Simulation summary

[r2SCAN meta-GGA] hexagonal Hf5Ge3B (P6_3/mcm), (0001) surface plane: surface formation energy = 2.0 J/m²
[r2SCAN meta-GGA] monoclinic Sc16HfCo24Ir7 (C2/m): maximum on-site magnetic moment = 1.62 μ_B, magnetization = 0.00 T, abs(P(E_F)) = 0.00 %, energy gain of the FM state over the most stable alternative spin configuration = -11 meV per magnetic atom
[r2SCAN meta-GGA] tetragonal AgCuZnSnSe4 (I-4), neutral zinc-site vacancy: change in net magnetic moment per vacancy = 0.00 μ_B
[a calculation of effective masses (r²SCAN on HSE06's structure, without spin-orbit coupling)] orthorhombic NaScP2S6 (Fdd2): m*_DOS,e = 7.23 m_e, valence-band DOS effective mass = 9.36 m_e, direction-averaged hole mass = 3.70 m_e, minimum interband spacing to the next-higher band over near-edge electron states = 0.00 eV, lightest principal electron mass = 2.87 m_e, electron effective mass in the heaviest direction = 11.91 m_e
[r²SCAN+rVV10] pyrite-type PtBi2 (Pa-3): crystallographic density D_x = 13.34 g cm⁻³, energy above the convex hull of competing phases = 7 meV/atom, cohesive energy = 4.01 eV atom⁻¹, density of states at the Fermi energy = 0.27 per eV per atom [lab value: density 13.526 g/cm³ (pyrite, 298 K)]
[r2SCAN meta-GGA] ZrTi2Co (Cmcm): crystallographic density D_x = 6.09 g cm⁻³, energy above the convex hull of competing phases = 45 meV/atom, cohesive energy = 5.10 eV atom⁻¹, density of states at the Fermi energy = 0.90 per eV per atom
[r²SCAN+rVV10] tetragonal BaIr2Sn2 (P4/nmm): magnetic moment = 0.0 μ_B/atom
[r2SCAN meta-GGA] monoclinic Sc8MgC5 (C2/m): bulk modulus B = 89 GPa
[r2SCAN meta-GGA] hexagonal LiBC (P-6m2), (0001) surface plane: electron work function = 1.9 eV
[r2SCAN meta-GGA] gamma-AgI: volume = 36 A^3/atom [lab value: volume 34.31 Å³/atom (diffraction)]
[r²SCAN+rVV10] orthorhombic Ba3B2N4 (P2_12_12_1): calculated bandgap = 2.8 eV
[r2SCAN meta-GGA] GdCo3Ga2 (P6/mmm), (21-30) surface: surface formation energy = 1.7 J/m²
[HSE06+D3] monoclinic ZrS3 (P2_1/m): heat of formation = -1.4 eV atom⁻¹ [lab value: formation enthalpy -619.8 kJ/mol (powder, assessed value from Chemical Thermodynamics of Zirconium)]
[r²SCAN+rVV10] cubic In8As7P (F-43m), (3 1 1) surface plane: surface formation energy = 0.9 J/m²
[r2SCAN meta-GGA] tetragonal LaMg6Ge2 (P4/mmm): calculated bandgap = 0.0 eV
[r²SCAN+rVV10] orthorhombic NdMnSi2 (Cmcm): heat of formation = -0.7 eV atom⁻¹
[r2SCAN meta-GGA] ZrPtGa (P-62c): heat of formation = -1.1 eV atom⁻¹
[the study of a defect (r²SCAN, against HSE06's band edges)] orthorhombic Zr3N4 (Pnma), calcium at an interstitial site: formation energy of the defect with the Fermi level at mid-gap, under growth conditions that favour it = 4.37 eV, interstitial formation energy at mid-gap (elemental reference) = 2.02 eV
[r2SCAN meta-GGA] tetragonal GaSn2Bi (I-42d): calculated bandgap = 0.0 eV
[a hydrogen-like model (on r²SCAN's band mass)] Bi2ZrO5 (Pnma), interstitial Al (remark: a hydrogen-like estimate): defect donor level below the conduction band edge = 0.00 eV, deepest defect transition level, from the nearer of the VBM and CBM = 0.01 eV
[r2SCAN meta-GGA] triclinic Mg2Cd3In6 (P-1), boron at an interstitial site (remark: sensitive to the k-mesh): binding energy (BE) of one additional B atom = -1.58 eV
[derived from HSE06, and from the study of self-trapping (r²SCAN, with the carrier's self-interaction removed), with any spin-orbit correction] hexagonal delafossite YCuO2: calculated band gap (including any spin-orbit correction) minus the self-trapped hole level depth = 3.22 eV
[r²SCAN+U] CoSb2O4 (P42/mbc): calculated direct band gap = 2.43 eV
[r²SCAN+U] triclinic Sr15BeCo8Nb8O48 (P1), (1 1 0) surface plane, no spin (remark: may be polar): surface formation energy = 1.8 J/m²